Calculated properties

optPBE-vdW gives Sr₂HFCl₂ in P4̄m2 an electron effective mass of 0.54 m_0.
PET-OMAD-S (machine-learned potential) gives MgRhCu₂ in I4̄m2 a wavenumber of the lowest-lying optical phonon at the Brillouin zone centre (negative if imaginary) of 149.5 cm⁻¹.
r2SCAN+D3(BJ) gives PtSeTe in P3̄m1 (ε_[11̄00] = -1.5%, uniaxial) an electronic DOS in a window of about ±0.2 eV centered on the Fermi energy of 0.352 states/eV per atom, a strain-induced change in total energy of 1.886 meV/atom and an applied uniaxial stress (σ > 0 for tension) of -1.826 GPa.
Measurements on Cu3SbS4 (I-42m) find a formation enthalpy of -248 kJ/mol, or -0.321 eV/atom (powder, 298 K, EMF). PBEsol predicts that famatinite Cu₃SbS₄ in I4̄2m has an E_f of -0.3 eV per atom.
PBEsol predicts that Zn4S2SeTe in I-4 has an electron effective mass of 0.12 m_0.
LDA predicts that LaY₃O₆ in R3 has a calculated min. direct gap of 4.335 eV.
r2SCAN+SOC gives IrAuSn₄ in P4/mmm a mean atomic volume of 23 Å^3/atom.
optB88-vdW gives Hf₂InN in P6₃/mmc an electronic DOS in a window of about ±0.2 eV centered on the Fermi energy of 0.366 states/eV per atom.